- Ti6VC2N5 [R3m]: PBEsol formation energy -1.56 eV per atom
- cubic germanium(II) telluride [Fm-3m]: SCAN shear modulus (Hill average) 45.42 GPa, Young's modulus (Hill average) 105.9 GPa, elastic constant C11 166.1 GPa, elastic constant C12 -4.03 GPa, elastic constant C44 29.02 GPa; vs experimental value: GeTe (R3m): shear modulus = 23.4 GPa (ultrasonic pulse-echo time of flight), Young's modulus = 50.9 GPa (resonant ultrasound spectroscopy at room temperature)
- Ge7Sn [Cm]: r2SCAN volume 24.3 Å³ per atom
- Pb5SeTe4 [R-3m]: PBEsol lattice constant a 4.508 Å, lattice constant c 55.17 Å, density 8.340 g/cm³, mean distance to the nearest neighbour 3.172 Å, shortest distance from Pb to its first shell of neighbours 3.080 Å, longest distance from Pb to its first shell of neighbours 3.220 Å
- chalcopyrite magnesium germanium diphosphide: HSE06@PBE calculated smallest direct gap 2.050 eV; vs experimental value: MgGeP2 (sphalerite, F-43m): band gap = 2.0 eV
- MgNiFe4O8 [R3m], -1.6% biaxial strain parallel to (0001): LAK (remark: not the ground state) largest spin moment on one atom 4.176 μB
- Sc2Ta2GaAs [F222], -0.8% biaxial strain parallel to (010): PBE volume 18.1 Å³ per atom
- Mn3Sn [P63/mmc], spins ferromagnetic: LDA+SOC magnetic moment 1.10 μB per atom
- low quartz (silicon(IV) oxide): PBE density 2.486 g/cm³, mean distance to the nearest neighbour 1.625 Å, lattice constant a 5.023 Å, lattice constant c 5.511 Å, shortest distance from Si to another atom 1.625 Å; vs experimental value: density = 2.65 g/cm³ (β-quartz (low-temperature, trigonal), 298 K), a = 4.913, c = 5.405 Å (α-quartz)
- CuInSnO4 [Pmc21]: MACE-MPA-0 (machine-learned potential) formation energy -1.28 eV per atom
- Pb2Au [I4/mcm]: AM05 volume 25.7 Å³ per atom; vs experimental value: volume = 25.13 Å³/atom (diffraction)
- BeZnSe2 [P3m1], under +4.5% shear between [0001] and [11-20]: PET-OMat-S+D3(BJ) (machine-learned potential) energy relative to the unstrained cell 4.090 meV/atom, shear stress 1.455 GPa
- InAsAl2P4 [P3m1]: r2SCAN+D3(BJ) volume 21.9 Å³ per atom
- Ir2Co3Si10 [R-3m]: PET-OMat-S (machine-learned potential) bulk modulus 150 GPa
- PtCo3Ge2Si2 [Pm]: MS2 (remark: doubtful: it includes the strain energy of another functional's geometry) formation energy -0.38 eV per atom
- Pb4SeSTe2 [P2/m]: HSEsol calculated band gap 0.77 eV
- AuMnSi [F-43m]: PBE bulk modulus 109 GPa
- Cd4HgS5 [I-4m2]: PBE0 calculated smallest direct gap 2.183 eV
- Hf3ZrO8 [P-42m], -3.6% biaxial strain parallel to (001): r2SCAN energy relative to the unstrained cell 59.44 meV/atom, mean in-plane stress, positive in tension -24.70 GPa
- aluminium nitride [P-6m2]: PET-OMat-S (machine-learned potential) volume 8.9 Å³ per atom; vs experimental value: AlN (P63mc): volume = 10.43 Å³/atom (diffraction)
- Cu3In2AlO6 [C2/m]: PBE shortest distance from O to its first shell of neighbours 1.831 Å
- CoCuAl2 [P4/mmm]: PBE magnetic moment 0.12 μB per atom
- SnGeO4 [I41md]: PBE (remark: without LO-TO splitting) highest zone-center phonon 768 cm⁻¹
- zinc-blende GaN [F-43m]: PBE shear modulus (Hill average) 101.7 GPa, Young's modulus (Hill average) 255.0 GPa, elastic constant C11 253.4 GPa, elastic constant C12 131.9 GPa, elastic constant C44 143.7 GPa; vs experimental value: C11 = 285 GPa (4.7 K, picosecond acoustics); GaN (F-43m): Young's modulus = 293 GPa (film, Berkovich nanoindentation), C12 = 149 GPa (film, 515 nm, 295 K, surface Brillouin scattering), C44 = 157.7 GPa (film, 515 nm, 295 K, surface Brillouin scattering); GaN (P63mc): shear modulus = 118 GPa
- CsCl-type TaMo: SevenNet-0 (machine-learned potential) shear modulus (Hill average) 42.20 GPa, Young's modulus (Hill average) 119.5 GPa, elastic constant C11 299.3 GPa, elastic constant C12 203.8 GPa, elastic constant C44 38.84 GPa, Poisson's ratio (Hill average) 0.415
- α-diplatinum silicide, -1% biaxial strain parallel to (001): PBEsol lattice constant a 3.891 Å, lattice constant c 6.017 Å, density 15.25 g/cm³, mean distance to the nearest neighbour 2.459 Å, shortest distance from Pt to its first shell of neighbours 2.459 Å, longest distance from Pt to its first shell of neighbours 3.009 Å; vs experimental value: unstrained Pt2Si (I4/mmm): a = 3.933, c = 5.91 Å, density = 16.268 g/cm³ (X-ray)
- cubic caesium silver bismuth chloride, -3.6% (111) biaxial strain, out-of-plane dimension fixed: HSE06@PBE calculated band gap 2.69 eV; vs experimental value: unstrained Cs2AgBiCl6 (cubic double perovskite, Fm-3m): band gap = 2.77 eV (powder, optical absorption)
- HgBa2CuO4 [P4/mmm]: revTPSS density of states within about 0.2 eV of the Fermi level 0.088 states/eV per atom
- ScBiTi2O6 [R3]: PBE magnetic moment 0.20 μB per atom
- demicheleite-(Cl) (bismuth thiochloride), under uniaxial strain of +3% in the [001] direction: PBE+D3(BJ) longest distance from S to its first shell of neighbours 2.715 Å, mean transverse strain -1.002 %
- NaLaZr2O6 [Pmm2], under 6 GPa: HSE06@PBE calculated smallest direct gap 5.662 eV
- SnGeSi2O8 [C2], under uniaxial strain of +1% in the [100] direction: PBE hole mass (harmonic mean over directions) 3.493 m_e, energy relative to the unstrained cell 0.073 meV/atom, uniaxial stress, positive in tension 0.297 GPa